Calculated properties

1. U$_3$Pt$_2$Si$_4$ (P-62m, No. 189): r²SCAN (remark: the magnetic order is undecided) net moment 0.30 μB/atom
2. zircon-type LuPO$_4$: r²SCAN bulk modulus 163 GPa; vs experiment: bulk modulus = 169.3 GPa (Hill average of elastic constants measured by Brillouin scattering)
3. GdMnO4 (P4/nmm): r²SCAN+U (remark: the magnetic order is undecided) net moment 0.00 μB/atom
4. W$_2$CoNiSi$_2$ (Ama2, No. 40): r²SCAN shear modulus 166 GPa, Young's modulus 419 GPa
5. Ta$_7$Rh$_3$B$_8$ (P6/mmm, No. 191): GGA-PBE energy of formation -0.70 eV/atom
6. Rb$_2$NiFeCl$_6$ (P4/mmm, No. 123): r²SCAN+U+rVV10 largest atomic moment 3.56 μB, magnetisation 0.00 T, lead of parallel spins over the best other order -101 meV per magnetic atom
7. beta-SO$_3$: r²SCAN net moment 0.00 μB/atom
8. Eu$_2$ZnH$_4$Cl$_2$ (C2, No. 5): r²SCAN volume 16.1 Å³/atom
9. Th2SbTe (P4/mmm): r²SCAN net moment 0.00 μB/atom
10. VReCl$_6$ (P-31m, No. 162), element: V: r²SCAN+U+V mean U by linear response in r2SCAN 5.23 eV, mean V to the ligands by linear response in r2SCAN 0.37 eV
11. alpha-PbO2-type MgH$_2$: HSE calculated least direct gap 4.89 eV
12. VTcI$_6$ (P4$_2$/m, No. 84): r²SCAN+rVV10 volume 35.8 Å³/atom
13. ZnVSiO$_4$ (Cmcm, No. 63): r²SCAN+U energy of formation -2.45 eV/atom
14. BaSn(SO$_4$)$_2$ (P-3, No. 147), no spin: GGA-PBE energy of formation -1.76 eV/atom
15. marcasite-type RuTe2 (Pnnm): r²SCAN+rVV10 density 8.62 g/cm³, energy above competing phases -413 meV/atom, cohesive energy 4.31 eV/atom; vs experiment: RuTe2 (pyrite, Pa-3): density = 9.066 g/cm³
16. defect chalcopyrite CdGa$_2$Se$_4$: r²SCAN+rVV10 net moment 0.00 μB/atom
17. Fe$_3$(PO$_4$)$_2$ (P2$_1$/c, No. 14): r²SCAN+U (remark: the magnetic order is undecided) net moment 0.31 μB/atom
18. YMnAsO (P4/nmm): r²SCAN net moment 0.00 μB/atom
19. VOBr$_2$ (Immm, No. 71): r²SCAN+rVV10 density 4.54 g/cm³, energy above competing phases 29 meV/atom, cohesive energy 4.30 eV/atom
20. Na$_2$FeO$_3$ (P-1, No. 2): PBEsol+DMFT at 600 K magnetic ions' share of the states at the poorer edge of that gap 43 %
21. NaMn$_4$AsSe$_3$ (P4mm, No. 99): r²SCAN+rVV10 energy of formation -0.77 eV/atom
22. NaNdTe$_2$ (I4$_1$/amd, No. 141): r²SCAN+rVV10 (remark: 4f moments left out) net moment 0.00 μB/atom
23. K5AuSb2 (Pmmn): r²SCAN+rVV10 volume 36.5 Å³/atom
24. BaAg$_2$SiO$_4$ (I-42m, No. 121): HSE calculated least direct gap 3.18 eV, density 6.24 g/cm³, energy above competing phases 82 meV/atom
25. Pd2As (P-62m): r²SCAN volume 15.6 Å³/atom; vs experiment: Pd2As (Cmc21): volume = 14.98 Å³/atom (diffraction)
26. V2Os3Be (P-3m1), no spin: r²SCAN volume 12.8 Å³/atom
27. BeB2 (R-3m): GGA-PBE volume 6.8 Å³/atom
28. CsAlI4 (I41/a): GGA-PBE density 3.44 g/cm³, energy above competing phases 28 meV/atom, cohesive energy 2.59 eV/atom
29. BaThI$_6$ (P-31c, No. 163): r²SCAN+rVV10 calculated band gap 3.53 eV
30. Re$_4$B (P6$_3$/mmc, No. 194), no spin: r²SCAN volume 13.1 Å³/atom
31. Na$_3$VO$_4$ (P2$_1$/m, No. 11): r²SCAN density 2.85 g/cm³, energy above competing phases 31 meV/atom, cohesive energy 4.72 eV/atom; vs experiment: Na3VO4 (cubic): density = 2.722 g/cm³
32. Na2Li3(N3)5 (C2/m): HSE calculated least direct gap 5.43 eV